Task: estimate the a symmetry test for piezoelectricity result for Mg6Hf2N6ClF [Fm-3m, cubic].
Answer: maximum thickness-mode coupling k_t² for longitudinal bulk acoustic waves 0.0 %, maximum longitudinal piezoelectric coefficient d33 0.0 pC/N, magnitude of the longitudinal piezoelectric coefficient d33 along c 0.0 pC/N, highest longitudinal piezoelectric stress constant 0.00 C m⁻², largest thin-film transverse piezoelectric coefficient e31,f 0.00 C m⁻² and maximum longitudinal piezoelectric voltage coefficient 0.0 mV m/N

Task: estimate the r²SCAN result for a (10-11)-oriented Rh3Sn2Ge surface [P-62m, hexagonal].
Answer: surface energy per unit area 1.44 J m⁻²

Task: estimate the r2SCAN+rVV10 result for the (031) surface of Ag2Hg [Immm].
Answer: surface energy per unit area 0.99 J m⁻²

Q: What does HSE give for ZnGeAs2 [Pna21]?
A: The computed energy band gap is 1.05 eV.
As measured, ZnGeAs2 (chalcopyrite, I-42d) has a band gap of 1.15 eV (300 K).

Q: What does r2SCAN+U give for MnTiGeO5 [P-1]?
A: The formation energy per atom is -2.46 eV atom⁻¹.

Q: What does GGA-PBEsol give for LiAgGe [P6_3/mmc, hexagonal]?
A: The mass density is 6.33 g cm⁻³, the energy relative to competing phases is 50 meV/atom and the density of states at the Fermi energy is 0.30 per eV per atom.

Q: What does HSE give for SrDy2O4 [Pnma, orthorhombic] (remark: without spin-orbit coupling)?
A: The electron density-of-states effective mass (HSE06) is 0.78 m0, the electron Fermi-surface complexity factor calculated with the HSE06 hybrid functional is 1.1, the minimum eigenvalue of the electron effective mass tensor at the HSE06 level is 0.52 m0, the largest principal electron effective mass (HSE06) is 1.21 m0, the smallest HSE06-calculated vertical energy difference between the electron band and the next band near the CB edge is 0.43 eV and the assured electron Fermi-surface complexity factor Nv*K* at the HSE06 level is 1.1.

Task: estimate the r²SCAN result for NaCa2Zn4N4F [P2_1/m, monoclinic].
Answer: formation energy per atom -0.91 eV atom⁻¹

Task: estimate the r²SCAN result for LaCuO3 [R-3c, rhombohedral].
Answer: G 69 GPa and elastic modulus (E) 184 GPa

Task: estimate the Boltzmann equation in PET-OMat, on a structure that the potential relaxed and DFT didn't result for NiO [Fm-3m] (temperature: 300) (remark: without scattering by spins).
Answer: lattice thermal conductivity κb at room temperature from BTE calculations with an ML potential 33.04 W/m·K and κL,c(300 K) from MLIP + phonon BTE 33.04 W/m·K
As measured, it has a thermal conductivity of 30 W/(m K) (300 K).

Q: What does r2SCAN with spin-orbit coupling, by independent particles and with the shift to HSE06's gap, at long wavelengths give for CuHgTeI [Pmma, orthorhombic] (gap: HSE06, wavelength: 589, thickness: 30)?
A: The index of refraction n(λ → ∞) at the independent-particle level with spin-orbit effects is 2.76 and the static birefringence Δn (IPA, with SOC) is 0.419.

Q: What does DD-RSH-CAM give for LiMgAlF6 [P312]?
A: The computed bandgap difference (lowest direct − fundamental, DD-RSH-CAM) is 0.00 eV.

Q: What does r2SCANh give for Ti5V2O13 [P-1, triclinic]?
A: The net magnetization is 0.00 μB/atom.

Q: What does r2SCAN+DMFT at 600 K with no U on the anions give for Ti2VO6 [P4_2/mnm, tetragonal] (double counting: following, bands: r2scan, kelvin: 600, wavelength: 633)?
A: The R(633 nm) from DMFT is 24 %, the α_DMFT(λ = 633 nm) is 2.0 per μm, the DMFT absorption onset (α = 5 μm⁻¹) in the insulating state is 2.4 eV and the α_sol (200 nm insulator film, DMFT) is 47 %.

Q: What does r2SCAN+rVV10 give for Ag2Sc3AsTe4 [R-3m, rhombohedral]?
A: The mass density is 6.29 g cm⁻³, the energy relative to competing phases is 22 meV/atom and the cohesive energy (E_coh) is 4.25 eV atom⁻¹.

Task: estimate the G₀W₀@HSE06 (with r2SCAN's spin-orbit coupling added) result for wurtzite BeTe [P6_3mc, hexagonal] (start: HSE06).
Answer: lowest direct QP gap from one-shot GW on HSE06 with spin-orbit interaction included 3.87 eV and minimum direct gap minus fundamental gap (G0W0 on HSE06, with spin-orbit coupling) 0.67 eV

Q: What does r2SCAN with independent particles and HSE06's gap, at 589 nm give for K3MgTiBr9 [P6_3, hexagonal]?
A: The birefringence at 589 nm (if below the direct band gap) is 0.002 and the n at 589 nm (for ħω < direct Eg) is 2.00.

Q: What does r²SCAN give for MgSiN2 [P4_12_12, tetragonal]?
A: The piezoelectric d coefficient for hydrostatic loading is 0.0 pC/N, the largest shear piezoelectric strain constant is 0.4 pC/N, the maximum thickness-shear electromechanical coupling coefficient k² is 0.0 % and the sensor FOM (clamped thin film) is 0.7 GV/m.

Task: estimate the Boltzmann equation in r2SCAN, with Ni's mass set to 72.6 result for NiPd3O8 [R-3m, rhombohedral] (temperature: 300, mass of: Ni, mass: 72.6).
Answer: wave-like tunneling fraction of the lattice thermal conductivity at room temperature from the Boltzmann transport equation in r2SCAN with the mass of one element altered 0.00 %, r2SCAN BTE 4ph share of heat-carrying phonon scattering at room temperature with mass substitution on one element 2.0 %, mean free path above which phonons carry half of the heat at room temperature (Boltzmann transport equation, r²SCAN, altered mass for one element) 221.9 nm, BTE-calculated LTC along the a axis at room temperature using r2SCAN with one element assigned a different mass 78.67 W/m·K, r2SCAN lattice thermal conductivity κ_lat in the b direction at room temperature from the Boltzmann transport equation with one element's mass altered 78.67 W/m·K and c-axis lattice thermal conductivity at room temperature from the Boltzmann transport equation in r2SCAN with the atomic mass of one element altered 78.28 W/m·K

Q: What does Boltzmann equation in r2SCAN give for CaGeO3 perovskite [Pnma] (temperature: 300, grain: 20)?
A: The isotropic average of the lattice thermal conductivity tensor at room temperature (Boltzmann transport, r2SCAN meta-GGA) is 9.05 W/m·K, the lowest directional κL at room temperature (r2SCAN, phonon BTE) is 8.57 W/m·K, the max-to-min anisotropy ratio of the phonon thermal conductivity at room temperature from r²SCAN BTE calculations is 1.12, the mean relative phonon linewidth at room temperature (BTE, r2SCAN) is 2.05 %, the ratio of coherence conductivity κc to total lattice thermal conductivity κL at room temperature (BTE with the r2SCAN functional) is 9.09 % and the average lattice thermal conductivity at room temperature for a grain size of 20 nm (r2SCAN) is 4.4 W/m·K.

Q: What does phonons at Γ and the response to a field (r2SCAN+rVV10) give for NaBiTeSe [R3m, rhombohedral] (temperature: 900, bands: hse06, carriers: holes, doping: 19)?
A: The static permittivity entered in the AMSET transport calculation is 41.5 and the effective energy of the polar optical phonons is 20 meV.

Q: What does r2SCAN+rVV10 give for a (01-15)-oriented MgSn3Ge4Te8 surface [R3m, rhombohedral]?
A: The surface energy per unit area is 0.40 J m⁻².

Q: What does r²SCAN give for Ba3IrO6 [C2/m, monoclinic]?
A: The formation energy per atom is -2.23 eV atom⁻¹.

Q: What does r2SCAN+rVV10 give for Ta3Se2 [I4/mmm, tetragonal]?
A: The G is 46 GPa and the elastic modulus (E) is 116 GPa.

Task: estimate the r2SCAN+rVV10 result for AlSiSe [R-3m, rhombohedral].
Answer: mass density 3.17 g cm⁻³, energy relative to competing phases -18 meV/atom and cohesive energy (E_coh) 4.33 eV atom⁻¹

Q: What does r²SCAN give for a (100)-oriented Al6TeO12 surface [P-1, triclinic]?
A: The surface energy per unit area is 1.62 J m⁻².

Q: What does GGA-PBEsol give for Li2AgAu [Fm-3m, cubic]?
A: The G is 15 GPa and the elastic modulus (E) is 41 GPa.

Task: estimate the r2SCAN+U result for Cu5O6 [P2/m, monoclinic].
Answer: formation energy per atom -0.55 eV atom⁻¹

Task: estimate the r²SCAN result for a (11-20)-oriented ordered Ge0.1Si0.9C surface [P3m1, trigonal].
Answer: surface energy per unit area 3.05 J m⁻²

Q: What does Boltzmann equation in the hybrid HSE06 give for Li2AuTaTe4 [P-42m, tetragonal] (temperature: 300)?
A: The HSE06-BTE ⟨κl⟩ at room temperature is 2.33 W/m·K, the LTC in the most thermally resistive direction at room temperature from the phonon Boltzmann equation at the HSE06 level is 1.48 W/m·K, the HSE06 Boltzmann-transport lattice thermal conductivity anisotropy (highest/lowest direction) at room temperature is 2.73, the mean fractional phonon linewidth ⟨Γ/ω⟩ at room temperature from HSE06 is 3.1 % and the coherence fraction κC/κL at room temperature (HSE06, BTE) is 1.78 %.

Q: What does linear response in r2SCAN give for Al7B18 [R-3m, rhombohedral] (spin-orbit: if heavy)?
A: The electron-phonon interaction constant λ is 0.46.

Q: What does r2SCAN+rVV10, from the Fermi surface give for TlAs2O6 [P-31m]?
A: The ⟨ħω_p⟩ is 2.85 eV.